First-principles data

NdRh6B2Bi [Fm-3m]
functional: the learned potential PET-OMat, at its own relaxed structure and not DFT's
MLIP-relaxed volume: 15.19 Å^3/atom
MLIP formation energy (MLIP-relaxed structures): -0.404 eV per atom
ML-potential decomposition energy (negative if stable, all structures relaxed with the same potential): 63 meV/atom

Li5SbO [P4/nmm]
functional: the learned potential PET-MAD, at its own relaxed structure and not DFT's
MLIP-relaxed volume: 15.99 Å^3/atom
MLIP formation energy (MLIP-relaxed structures): -0.952 eV per atom
ML-potential decomposition energy (negative if stable, all structures relaxed with the same potential): 327 meV/atom

HfPtGa [P63mc]
functional: the learned potential PET-MAD, at its own relaxed structure and not DFT's
MLIP-relaxed volume: 18.78 Å^3/atom
MLIP formation energy (MLIP-relaxed structures): -0.943 eV per atom
ML-potential decomposition energy (negative if stable, all structures relaxed with the same potential): 104 meV/atom

Th4U3Ru3 [P63mc]
functional: the learned potential PET-OMATPES, at its own relaxed structure and not DFT's
MLIP-relaxed volume: 25.07 Å^3/atom
MLIP formation energy (MLIP-relaxed structures): -0.244 eV per atom
ML-potential decomposition energy (negative if stable, all structures relaxed with the same potential): 117 meV/atom

AgSe2O5 [P21]
functional: the learned potential PET-MAD, at its own relaxed structure and not DFT's
MLIP-relaxed volume: 17.19 Å^3/atom
MLIP formation energy (MLIP-relaxed structures): -0.538 eV per atom
ML-potential decomposition energy (negative if stable, all structures relaxed with the same potential): 92 meV/atom

Cs2Ru4As3Se [Amm2]
functional: the learned potential PET-MAD, at its own relaxed structure and not DFT's
MLIP-relaxed volume: 24.40 Å^3/atom
MLIP formation energy (MLIP-relaxed structures): -0.534 eV per atom
ML-potential decomposition energy (negative if stable, all structures relaxed with the same potential): 51 meV/atom

Hf2PtBe3 [P63/mmc]
functional: the learned potential PET-MAD, at its own relaxed structure and not DFT's
MLIP-relaxed volume: 13.70 Å^3/atom
MLIP formation energy (MLIP-relaxed structures): -0.515 eV per atom
ML-potential decomposition energy (negative if stable, all structures relaxed with the same potential): 72 meV/atom

ScCrNbO7 [R3]
functional: the learned potential PET-OMATPES, at its own relaxed structure and not DFT's
MLIP-relaxed volume: 19.72 Å^3/atom
MLIP formation energy (MLIP-relaxed structures): -2.550 eV per atom
ML-potential decomposition energy (negative if stable, all structures relaxed with the same potential): 65 meV/atom

GeNF [Iba2]
functional: the learned potential PET-MAD, at its own relaxed structure and not DFT's
MLIP-relaxed volume: 14.61 Å^3/atom
MLIP formation energy (MLIP-relaxed structures): -1.151 eV per atom
ML-potential decomposition energy (negative if stable, all structures relaxed with the same potential): 22 meV/atom

BiCrO3 (bismuth chromite) [P1]
functional: the learned potential PET-OMATPES, at its own relaxed structure and not DFT's
MLIP-relaxed volume: 13.21 Å^3/atom
MLIP formation energy (MLIP-relaxed structures): -1.730 eV per atom
ML-potential decomposition energy (negative if stable, all structures relaxed with the same potential): 160 meV/atom
observed: BiCrO3 (C2/c): volume = 11.79 Å³/atom (130 K, diffraction)

EuBO3 (europium orthoborate) [Cm]
functional: the learned potential PET-OMATPES, at its own relaxed structure and not DFT's
MLIP-relaxed volume: 11.31 Å^3/atom
MLIP formation energy (MLIP-relaxed structures): -2.964 eV per atom
ML-potential decomposition energy (negative if stable, all structures relaxed with the same potential): 72 meV/atom
observed: EuBO3 (P-1): volume = 11.64 Å³/atom (diffraction)

Ho2ScGaO6 [C2/m]
functional: the learned potential PET-OMat, at its own relaxed structure and not DFT's
MLIP-relaxed volume: 11.55 Å^3/atom
MLIP formation energy (MLIP-relaxed structures): -3.078 eV per atom
ML-potential decomposition energy (negative if stable, all structures relaxed with the same potential): 97 meV/atom

Tl3Bi2Mn2Cl13 [P1]
functional: the learned potential PET-OMATPES, at its own relaxed structure and not DFT's
MLIP-relaxed volume: 33.53 Å^3/atom
MLIP formation energy (MLIP-relaxed structures): -1.320 eV per atom
ML-potential decomposition energy (negative if stable, all structures relaxed with the same potential): 27 meV/atom

GdCrN6H12 [R-3]
functional: the learned potential PET-OMATPES, at its own relaxed structure and not DFT's
MLIP-relaxed volume: 7.93 Å^3/atom
MLIP formation energy (MLIP-relaxed structures): -0.516 eV per atom
ML-potential decomposition energy (negative if stable, all structures relaxed with the same potential): 14 meV/atom

BaCu3O6H6Cl2 [P-3m1]
functional: the learned potential PET-MAD, at its own relaxed structure and not DFT's
MLIP-relaxed volume: 13.49 Å^3/atom
MLIP formation energy (MLIP-relaxed structures): -1.148 eV per atom
ML-potential decomposition energy (negative if stable, all structures relaxed with the same potential): 115 meV/atom

ScTa4C3F [P-3m1]
functional: the learned potential PET-MAD, at its own relaxed structure and not DFT's
MLIP-relaxed volume: 12.95 Å^3/atom
MLIP formation energy (MLIP-relaxed structures): -1.282 eV per atom
ML-potential decomposition energy (negative if stable, all structures relaxed with the same potential): -21 meV/atom

Ag2NiPtO4 [P2/m]
functional: the learned potential PET-OMATPES, at its own relaxed structure and not DFT's
MLIP-relaxed volume: 12.68 Å^3/atom
MLIP formation energy (MLIP-relaxed structures): -0.649 eV per atom
ML-potential decomposition energy (negative if stable, all structures relaxed with the same potential): -17 meV/atom

Gd7Lu2O3N7 [R3m]
functional: the learned potential PET-OMATPES, at its own relaxed structure and not DFT's
MLIP-relaxed volume: 14.67 Å^3/atom
MLIP formation energy (MLIP-relaxed structures): -2.357 eV per atom
ML-potential decomposition energy (negative if stable, all structures relaxed with the same potential): 33 meV/atom

GdO3H3 [Pmc21]
functional: the learned potential PET-OMATPES, at its own relaxed structure and not DFT's
MLIP-relaxed volume: 11.42 Å^3/atom
MLIP formation energy (MLIP-relaxed structures): -1.940 eV per atom
ML-potential decomposition energy (negative if stable, all structures relaxed with the same potential): 117 meV/atom
observed: GdO3H3 (P63/m): volume = 9.00 Å³/atom (diffraction)

Co3Be2P [P212121]
functional: the learned potential PET-OMATPES, at its own relaxed structure and not DFT's
MLIP-relaxed volume: 9.29 Å^3/atom
MLIP formation energy (MLIP-relaxed structures): -0.306 eV per atom
ML-potential decomposition energy (negative if stable, all structures relaxed with the same potential): 121 meV/atom

Th2Ta2Fe15 [R-3m]
functional: the learned potential PET-OMATPES, at its own relaxed structure and not DFT's
MLIP-relaxed volume: 14.59 Å^3/atom
MLIP formation energy (MLIP-relaxed structures): 0.021 eV per atom
ML-potential decomposition energy (negative if stable, all structures relaxed with the same potential): 49 meV/atom

Ba7LaCoO [P-3m1]
functional: the learned potential PET-OMat, at its own relaxed structure and not DFT's
MLIP-relaxed volume: 47.14 Å^3/atom

TiCuAs [P63/mmc]
functional: the learned potential PET-MAD, at its own relaxed structure and not DFT's
MLIP-relaxed volume: 14.60 Å^3/atom
MLIP formation energy (MLIP-relaxed structures): -0.438 eV per atom
ML-potential decomposition energy (negative if stable, all structures relaxed with the same potential): 279 meV/atom

Nd2Pd5Bi4As3 [R-3m]
functional: the learned potential PET-OMat, at its own relaxed structure and not DFT's
MLIP-relaxed volume: 23.63 Å^3/atom
MLIP formation energy (MLIP-relaxed structures): -0.598 eV per atom
ML-potential decomposition energy (negative if stable, all structures relaxed with the same potential): 66 meV/atom

HfCoNiH6 [P-6m2]
functional: the learned potential PET-OMATPES, at its own relaxed structure and not DFT's
MLIP-relaxed volume: 6.53 Å^3/atom
MLIP formation energy (MLIP-relaxed structures): -0.121 eV per atom
ML-potential decomposition energy (negative if stable, all structures relaxed with the same potential): 120 meV/atom

Ta6Ni7C3 [I4mm]
functional: the learned potential PET-OMATPES, at its own relaxed structure and not DFT's
MLIP-relaxed volume: 12.22 Å^3/atom
MLIP formation energy (MLIP-relaxed structures): -0.390 eV per atom
ML-potential decomposition energy (negative if stable, all structures relaxed with the same potential): 93 meV/atom

AgSrVO4 [P-3m1]
functional: the learned potential PET-OMATPES, at its own relaxed structure and not DFT's
MLIP-relaxed volume: 14.82 Å^3/atom
MLIP formation energy (MLIP-relaxed structures): -2.210 eV per atom
ML-potential decomposition energy (negative if stable, all structures relaxed with the same potential): 164 meV/atom

CsFeSi2O6 [P1]
functional: the learned potential PET-OMATPES, at its own relaxed structure and not DFT's
MLIP-relaxed volume: 17.31 Å^3/atom
MLIP formation energy (MLIP-relaxed structures): -2.528 eV per atom
ML-potential decomposition energy (negative if stable, all structures relaxed with the same potential): 40 meV/atom

BaPd4Be [Cmcm]
functional: the learned potential PET-MAD, at its own relaxed structure and not DFT's
MLIP-relaxed volume: 17.35 Å^3/atom
MLIP formation energy (MLIP-relaxed structures): -0.451 eV per atom
ML-potential decomposition energy (negative if stable, all structures relaxed with the same potential): 133 meV/atom

NbI3Br [P21/c]
functional: the learned potential PET-MAD, at its own relaxed structure and not DFT's
MLIP-relaxed volume: 36.78 Å^3/atom
MLIP formation energy (MLIP-relaxed structures): -0.683 eV per atom
ML-potential decomposition energy (negative if stable, all structures relaxed with the same potential): 29 meV/atom

LaMg2RuO6 [P63/m]
functional: the learned potential PET-MAD, at its own relaxed structure and not DFT's
MLIP-relaxed volume: 13.03 Å^3/atom
MLIP formation energy (MLIP-relaxed structures): -2.397 eV per atom
ML-potential decomposition energy (negative if stable, all structures relaxed with the same potential): 127 meV/atom

ZnPd2O4 [Fd-3m]
functional: the learned potential PET-MAD, at its own relaxed structure and not DFT's
MLIP-relaxed volume: 11.57 Å^3/atom
MLIP formation energy (MLIP-relaxed structures): -0.673 eV per atom
ML-potential decomposition energy (negative if stable, all structures relaxed with the same potential): 186 meV/atom